| Crystal | Symmetry | System | experiment | Method | Average volume per atom [Å^3/atom] |
|---|---|---|---|---|---|
| NbMoCu3Al3 | Pmm2 | -2.4% axial strain in the [001] direction | - | PET-OMAD-S (machine-learned potential) | 14.1 |
| BBr3 | P63/m | at 8 GPa | - | PET-OMat-S+D3(BJ) (machine-learned potential) | 21.4 |
| LiHf2N3 | P-3m1 | - | - | DFT-HSE06 | 11.4 |
| Cr2TiW2N5 | P3m1 | P3m1 site ordering, fraction of unlike pairs = 10% | - | PET-OMat-S (machine-learned potential) | 9.5 |
| MgSn2Se3 | C2/m | Imm2 ordering | - | MACE-MPA-0 (machine-learned potential) | 25.8 |
| Au2TlInS4 | P2221 | - | - | PET-MAD-S 1.6 (machine-learned potential) | 25.4 |
| PtCu2Al4 | C2/m | - | - | PET-OMat-S (machine-learned potential) | 14.4 |
| Ir3AgCu4 | Pmm2 | - | - | DFT-PBEsol | 13.2 |
| cubic perovskite PbMoO3 | - | - | - | DFT-r2SCAN | 12.8 |
| BaAg2Pd | Cmcm | (100) plane strained biaxially by -1.6% | - | DFT-r2SCAN | 24.4 |
| Na2FeC5N6H4O3 | Pnnm | (001) plane strained biaxially by -2% | unstrained Na2FeC5N6H4O3 (Pnnm): volume = 13.47 Å³/atom (100 K, diffraction) | DFT-PBEsol | 13.2 |
| Al4SnGeTe2 | I-4 | +1.2% axial strain in the [110] direction | - | DFT-PBEsol | 28.5 |